| Formula | Symmetry | Method | Atomic volume [Å³/atom] | observed |
|---|---|---|---|---|
| PbMgSc$_{4}$S$_{8}$ | #216 | HSE06 | 23 | - |
| strontium subnitride | #166 | optB86b-vdW | 29 | - |
| SnBiSb$_{2}$ | #160 | r2SCAN+rVV10 | 31 | - |
| K2Na4AlO3 | P-1 | r2SCAN | 31 | - |
| K$_{5}$Ni$_{2}$O$_{4}$F | #129 | r2SCAN+U | 20 | - |
| Ta5Ga3C | P63/mcm | r2SCAN | 15 | - |
| In$_{2}$Ga$_{2}$SiTe$_{4}$ | #81 | r2SCAN+rVV10 | 31 | - |
| (SOF$_{3}$)(BF$_{4}$) | #156 | HSE06+D3 | 19 | - |
| IrSiS | #14 | r2SCAN+rVV10 | 16 | - |
| WMn3B4 | Cmc21 | r2SCAN | 9 | - |
| cesium germanium iodide | #160 | r2SCAN+rVV10 | 42 | volume 42.79 Å³/atom (293 K, diffraction) |
| Cd$_{2}$Ge$_{3}$TeS$_{5}$ | #9 | r2SCAN | 27 | - |
| NaCu$_{5}$V$_{2}$S$_{8}$ | #111 | r2SCAN | 21 | - |
| La$_{2}$BiFe$_{3}$O$_{9}$ | #158 | r2SCAN+U | 12 | - |
| LiPtAsO$_{5}$ | #2 | r2SCAN | 11 | - |
| tantalum oxytriiodide | #11 | r2SCAN+rVV10 | 34 | - |
| Y$_{4}$Ta$_{19}$Bi$_{4}$Sb$_{6}$O$_{4}$ | #1 | r2SCAN+rVV10 | 19 | - |
| Ca$_{2}$HfN$_{2}$ | #166 | r2SCAN+rVV10 | 17 | - |
| MgBi2 | R-3m | r2SCAN+rVV10 | 31 | - |
| CaOs$_{3}$B$_{2}$ | #191 | r2SCAN | 13 | - |
| Hf$_{2}$TaBe$_{2}$Ge$_{2}$ | #71 | r2SCAN | 15 | - |
| YMo$_{2}$Al$_{4}$B | #139 | r2SCAN | 16 | - |
| WMnB2 | Amm2 | r2SCAN | 10 | - |
| Ba$_{2}$ZrTeO$_{6}$ | #160 | r2SCAN | 16 | - |